First-principles data

According to r2SCAN, YSi₂TaO₈ (I4̄m2) (remark: without LO-TO splitting) has a highest zone-center phonon frequency of 1070 cm⁻¹.
According to r2SCAN, Ca2ZnNi2 (Immm) (-0.8% biaxial strain in the (100) plane) (remark: without LO-TO splitting) has a highest zone-center phonon frequency of 217 cm⁻¹.
At the rev-vdW-DF2 level, Hf₂Ti₂O (P4/mmm) (remark: without LO-TO splitting) shows a highest zone-center phonon frequency of 487 cm⁻¹.
According to r2SCAN, MgAgCl3 (P-31m) (+2.4% biaxial strain in the (11-20) plane, other dimensions held) (remark: without LO-TO splitting) has a highest zone-center phonon frequency of 288 cm⁻¹.
At the PBEsol level, LuGa₃Al₂ (P3̄m1) (remark: without LO-TO splitting) shows a highest zone-center phonon frequency of 274 cm⁻¹.
At the r2SCAN level, AgIn₃As₂Se₂ (P4̄m2) (remark: without LO-TO splitting) shows a highest zone-center phonon frequency of 224 cm⁻¹.
According to HSEsol, NiAlGe (F4̄3m) ([110] axis strained uniaxially by +2.4%) (remark: without LO-TO splitting) has a highest zone-center phonon frequency of 304 cm⁻¹.
According to PBEsol, In3GaAl3Sb7 (R3m) (remark: without LO-TO splitting) has a highest zone-center phonon frequency of 315 cm⁻¹.
At the r2SCAN+D3(BJ) level, F (fluorine) (Fmmm) (under an applied pressure of 2 GPa) (remark: without LO-TO splitting) shows a highest zone-center phonon frequency of 1031 cm⁻¹.
At the MACE-MPA-0 (machine-learned potential) level, NbMnIrNi (Pmmm) (remark: without LO-TO splitting) shows a highest zone-center phonon frequency of 253 cm⁻¹.
According to GFN1-xTB (tight binding), Nb₁₁Ru (Immm) (remark: without LO-TO splitting) has a highest zone-center phonon frequency of 190 cm⁻¹.
At the PBEsol level, ScBiS₃ (R3c) (remark: without LO-TO splitting) shows a highest zone-center phonon frequency of 336 cm⁻¹.
At the r2SCAN level, SrHfSb (I4/mmm) (remark: without LO-TO splitting) shows a highest zone-center phonon frequency of 157 cm⁻¹.
According to HSE06+D3, alpha-CO (P213) (at 0.5 GPa) (remark: without LO-TO splitting) has a highest zone-center phonon frequency of 2237 cm⁻¹. In experiments on CO (P213) at ambient pressure, the highest zone-centre phonon is 2139 cm⁻¹ (Raman scattering).
At the LDA level, LaAlSeS (Pm) (remark: without LO-TO splitting) shows a highest zone-center phonon frequency of 324 cm⁻¹.
According to PBEsol, Ga₂Al₂As₃Sb (Amm2) (remark: without LO-TO splitting) has a highest zone-center phonon frequency of 353 cm⁻¹.
According to PBEsol, Y₂HfInN (P4/mmm) (remark: without LO-TO splitting) has a highest zone-center phonon frequency of 472 cm⁻¹.
At the HSE06 level, BaPt₂Cu₄ (I4/mmm) (remark: without LO-TO splitting) shows a highest zone-center phonon frequency of 209 cm⁻¹.
According to PBEsol, Ti4Ir (I4/m) (remark: without LO-TO splitting) has a highest zone-center phonon frequency of 282 cm⁻¹.
At the PET-MAD-S 1.6+D3(BJ) (machine-learned potential) level, InAl4BiSb4 (Cm) (remark: without LO-TO splitting) shows a highest zone-center phonon frequency of 318 cm⁻¹.
At the r2SCAN level, Hf₃Zn₂In (P4/mmm) ([001] axis strained uniaxially by +0.5%) (remark: without LO-TO splitting) shows a highest zone-center phonon frequency of 184 cm⁻¹.
According to PBEsol, BaAu₂Sn₂ (I4/mmm) (applied [110]–[001] shear of +3%) (remark: without LO-TO splitting) has a highest zone-center phonon frequency of 143 cm⁻¹.
According to HISS, SrZnTeO₅ (C2/c) (remark: without LO-TO splitting) has a highest zone-center phonon frequency of 868 cm⁻¹.
According to PBEsol, BaN₂ (barium pernitride) (C2/c) (using the RaN₂ cell parameters) (remark: without LO-TO splitting) has a highest zone-center phonon frequency of 1585 cm⁻¹.